compound  symmetry  case  theory  remark  result  lab value
3R-TaSe2  R3m  +3% shear strain between [1-100] and [11-20]  rev-vdW-DF2  -  min. optical phonon freq. at Γ (imag. as negative) 134.0 cm-1  -
BeGeSb2  I-42d  -  revTPSS  doubtful: it includes the strain energy of another functional's geometry  heat of formation 0.07 eV per atom  -
NiAl2  Cmcm  -  DFT (r2SCAN)  -  calculated band gap 0.00 eV  -
NbRu2Al  Fm-3m  -  r²SCAN+rVV10  -  volume 14.5 Å^3/atom  volume = 14.43 Å³/atom (diffraction)
ordered Ga0.2Al0.8N  I4/m, no. 87  -  PET-OMAD-S (machine-learned potential)  -  polycrystalline shear modulus in the Voigt-Reuss-Hill approximation 197.9 GPa; Hill-averaged Young's modulus 473.2 GPa; C11 472.4 GPa; C12 122.5 GPa; C13 177.8 GPa; C33 428.2 GPa  -
AgAlCuIn3  I2_12_12_1, no. 24  -  PET-OMat-S (machine-learned potential)  -  heat of formation 0.00 eV per atom  -
ZrTaRu2  P4/mmm  -  hybrid DFT (HSE06)  doubtful: it includes the strain energy of another functional's geometry  heat of formation -0.67 eV per atom  -
La4N2S3  C2/c, no. 15  +1.5% uniaxial strain along [010]  PET-MAD-S 1.6 (machine-learned potential)  -  volume 23.8 Å^3/atom  -